| Crystal | Space group | experimental value | Theory | Calculated minimum direct band gap [eV] | Calculated fundamental gap including spin–orbit effects [eV] |
|---|---|---|---|---|---|
| Lu2O2S | P-3m1 | optical gap 4.48 eV (at an unstated temperature, by diffuse reflectance, on a powder) | HSE06 | 4.25 | 4.12 |
| ZnBeTe2 | P-4m2 | - | HSE06 | 2.82 | 2.26 |